Simulation summary

ZrTiTe4, sheet / r2SCAN+D3(BJ)-ATM (remark: doubtful) / lowest zone-centre optic mode frequency (negative when imaginary): 70.07 1/cm
In3AlGa2N6 in P31m, +3% uniaxial strain along [0001], other dimensions held / PBEsol / calculated electronic band gap: 0.3 eV
ordered AlP₀.₃₇₅As₀.₆₂₅ in Cm, monoclinic, Cm-ordered, unlike-pair fraction 33% / PBE / calculated electronic band gap: 1.4 eV
MgCdTe2 in P3m1 / PBE0@PBE / calculated smallest direct gap: 2.628 eV
AlVC₂ in P3m1, trigonal / PBEsol / largest atomic spin magnetic moment: 0.244 μ_B
CuAu-ordered In₀.₅Ga₀.₅Sb, +1% isotropic strain within the (001) plane / CHGNet 0.3.0 (machine-learned potential) / lowest zone-centre optic mode frequency (negative when imaginary): 34.85 1/cm
LuYIn₂O₆ in Imm2, orthorhombic / r2SCAN / harmonic mean of the directional hole effective masses: 1.337 m_e
Pt₃NiGe₂Si₂ in Pm, monoclinic / revPBE / atomic volume: 16 Å³/atom
In2SeS in Pnma / PET-OMat-S+D3(BJ) (machine-learned potential) / formation energy: -0.5 eV/atom
β-iron monoboride, +2.4% isotropic strain within the (001) plane / SevenNet-l3i5 (machine-learned potential) / atomic volume: 8 Å³/atom [observed: unstrained FeB (Pnma): volume 8.23 Å³/atom (300 K, diffraction)]
4H-Ag in P63/mmc / PBEsol / bulk modulus B_0: 118 GPa [observed: Ag (Fm-3m): bulk modulus 100.7 GPa (298 K, isothermal)]
InGaAlAs3 in P3m1 / GFN1-xTB (tight binding) / G_Hill: 18.47 GPa / modulus of elasticity (Hill average): 50.27 GPa / elastic tensor component C11: 92.92 GPa / elastic tensor component C12: 45.20 GPa / elastic tensor component C13: 42.25 GPa / elastic tensor component C33: 97.20 GPa
Pr₂MnNiO₆ in P2₁/c, monoclinic / PBE+U / atomic volume: 12 Å³/atom
2H-WSe2 in P63/mmc, -1.2% biaxial strain in the (0001) plane / PBE+D3(BJ) / atomic volume: 19 Å³/atom [observed: unstrained WSe2 (P63/mmc): volume 20.15 Å³/atom (diffraction)]
BaAl2HfO6 in R32 / HSE06@PBE / calculated electronic band gap: 4.9 eV
Ti4IrNi3 in P4/mmm / PBEsol / formation energy: -0.5 eV/atom